Calculations on Hf9Mo4Co (P63/mmc) with PBE yield a volume of 20 Å³/atom.
With PBEsol0, we obtain for WMoSe4 (P-6m2, hexagonal) (+0.8% biaxial strain in the (0001) plane) a computed smallest direct gap of 2.424 eV. Experimentally, unstrained WMoSe4 (alloy, P63/mmc) has a smallest direct gap of 1.56 eV (optical absorption at room temperature).
Calculations on Hf2Ni2Sn (P4/mbm) (+2.25% uniaxial strain along [100], other dimensions held) with PBE yield a density of states within about 0.2 eV of the Fermi level of 0.439 states/eV per atom, an energy relative to the unstrained cell of 5.402 meV/atom and a uniaxial stress, positive in tension of 4.483 GPa.
Calculations on NiGa2Se4 (I-42m, tetragonal) with PET-OMat-S (machine-learned potential) yield an elastic constant C44 of 15.17 GPa, a Poisson's ratio (Hill average) of 0.297, a longitudinal speed of sound in a polycrystal of 3.185 km/s, a transverse speed of sound in a polycrystal of 1.712 km/s and an elastic Debye temperature of 196.8 K.
With PBEsol, we obtain for orthorhombic TiNiSi (+1.5% biaxial strain in the (001) plane) a density of states within about 0.4 eV of the Fermi level of 0.564 states/eV per atom, an energy relative to the unstrained cell of 5.655 meV/atom and a mean in-plane stress, positive in tension of 4.841 GPa.
Calculations on AlZn (Pmma) with BLYP (remark: doubtful: it relaxed to a cell whose proportions differ from the given one's by over 8%) yield a volume of 17 Å³/atom.
With PET-OMat-S+D3(BJ) (machine-learned potential), we obtain for Sc7InN8 (P2/m, monoclinic) a volume of 11 Å³/atom.
With LDA, we obtain for Ga2Bi2Te3 (R-3m, rhombohedral) a volume of 28 Å³/atom.
With SevenNet-l3i5 (machine-learned potential), we obtain for tetramanganese nitride (Pm-3m, cubic) a bulk modulus of 177 GPa.
Calculations on VSSe (P3m1) with HSE06 (remark: doubtful) yield a magnetic moment of 0.4 μB/atom.
Calculations on lithium fluoride with PBE yield a formation energy of -3.1 eV/atom. In the lab, it shows a formation enthalpy of -147.1 kcal/mol (NaCl type, 298 K).
Calculations on PtSi5C5Sn (P3m1, trigonal) with MACE-MPA-0 (machine-learned potential) yield an elastic constant C44 of 74.74 GPa, a Poisson's ratio (Hill average) of 0.267, a longitudinal speed of sound in a polycrystal of 7.126 km/s, a transverse speed of sound in a polycrystal of 4.018 km/s and an elastic Debye temperature of 572.6 K.
With PBEsol, we obtain for Sr2ZrTiO6 (P4/mcc, tetragonal) (+3% biaxial strain in the (001) plane, other dimensions held) an electron effective mass of 0.77 m_e.
Calculations on CuPt-ordered InGaP2 (R3m, rhombohedral) (at 1.5 GPa) with HSE06@PBE yield a computed smallest direct gap of 1.587 eV. In experiments on Ga0.5In0.5P (CuPt-ordered, R3m) at ambient pressure, the band gap is 1.85 eV (298 K, ordered alloy, smallest gap observed).
Calculations on BaSc2HfO6 (P4/mmm, tetragonal) with HSE06 yield a computed band gap of 2.9 eV.
With LDA, we obtain for NiBrI (R3m, rhombohedral) (-2% biaxial strain in the (0001) plane) a magnetic moment of 0.0 μB/atom.